DFT results

Q: What does rVV10 give for C$_{22}$H$_{18}$N$_{2}$O$_{2}$S$_{4}$ (P2$_{1}$/c) (pressure: 2 GPa)?
A: The cell volume per atom is 9.7 Å^3/atom.
As measured, C22H18N2O2S4 (P21/c) at ambient pressure has a volume of 11.51 Å³/atom (298 K, diffraction).

Q: What does HSE06 give for SrCaCu2Al6 (Amm2)?
A: The cell volume per atom is 19.8 Å^3/atom.

Q: What does PBEsol give for Lu3PbC (Pm-3m)?
A: The cell volume per atom is 21.0 Å^3/atom.

Task: estimate the HSE06+D3 result for C$_{10}$H$_{8}$BCl$_{2}$N$_{2}$ (P$\bar{1}$).
Answer: cell volume per atom 11.2 Å^3/atom
Experimentally, C10H8BCl2N2 (P-1) has a volume of 11.18 Å³/atom (100 K, diffraction).

Task: estimate the HSE06 result for BaSi$_{2}$ (P4$_{3}$32) (+2.4% equibiaxial strain in (001)).
Answer: cell volume per atom 25.9 Å^3/atom
Experiment gives unstrained BaSi2 (P-3m1) a volume of 25.20 Å³/atom (diffraction).

Q: What does Stillinger-Weber (force field) give for Hg$_{6}$S$_{5}$Te (R3)?
A: The cell volume per atom is 26.4 Å^3/atom.

Q: What does PBEsol give for CrAu$_{3}$ (Pm$\bar{3}$m) (+1% equibiaxial strain in (001))?
A: The cell volume per atom is 16.6 Å^3/atom.

Q: What does PET-OMat-S (machine-learned potential) give for BiCsSe2 (R-3m)?
A: The cell volume per atom is 35.0 Å^3/atom.

Q: What does Stillinger-Weber (force field) give for CdZn$_{7}$S$_{5}$Se$_{3}$ (P3m1)?
A: The cell volume per atom is 21.6 Å^3/atom.

Task: estimate the vdW-DF2 result for Ni$_{2}$NbGe$_{2}$ (I4/mmm).
Answer: cell volume per atom 15.4 Å^3/atom

Task: estimate the PET-MAD-S 1.6 (machine-learned potential) result for Ru4AgGa5 (P4/mmm).
Answer: cell volume per atom 14.0 Å^3/atom

Q: What does N12 give for RuFe$_{2}$AlC (P4/mmm) (magnetic configuration: parallel) (remark: doubtful)?
A: The cell volume per atom is 10.9 Å^3/atom.

Task: estimate the r2SCAN result for VGa$_{12}$ (Im$\bar{3}$) (remark: doubtful).
Answer: cell volume per atom 16.8 Å^3/atom

Task: estimate the PBEsol result for VGaO$_{3}$ (R3c).
Answer: cell volume per atom 9.9 Å^3/atom

Q: What does PBEsol give for Ga2AlP3 (F222)?
A: The cell volume per atom is 16.0 Å^3/atom.

Task: estimate the HSE06 result for Sr3SnTe4 (Pmm2) (+2% uniaxial strain along [001]).
Answer: cell volume per atom 37.0 Å^3/atom

Task: estimate the r2SCAN result for La2Zn5Sn3 (P-4m2).
Answer: cell volume per atom 22.8 Å^3/atom

Q: What does HISS+SOC give for TaP (I4$_{1}$md) (-0.8% strain applied along the [110] axis)?
A: The cell volume per atom is 15.4 Å^3/atom.

Task: estimate the HSE06 result for VCu$_{3}$ (Pm$\bar{3}$m) (remark: doubtful).
Answer: cell volume per atom 13.3 Å^3/atom

Q: What does GFN1-xTB (tight binding) give for Co$_{3}$Si (P6$_{3}$/mmc) (-1.5% strain applied along the [1$\bar{1}$00] axis)?
A: The cell volume per atom is 10.4 Å^3/atom.

Q: What does vdW-DF3-opt2 give for Ta2Au2C (R-3m)?
A: The cell volume per atom is 15.3 Å^3/atom.

Q: What does HSE06 give for La$_{2}$Au$_{6}$Al (P$\bar{3}$m1) (-0.8% strain applied along the [0001] axis)?
A: The cell volume per atom is 21.7 Å^3/atom.

Q: What does rVV10 give for NbS2 (R-3m)?
A: The cell volume per atom is 20.4 Å^3/atom.

Task: estimate the PBEsol+D3 result for Cd$_{2}$SSe (R$\bar{3}$m).
Answer: cell volume per atom 20.8 Å^3/atom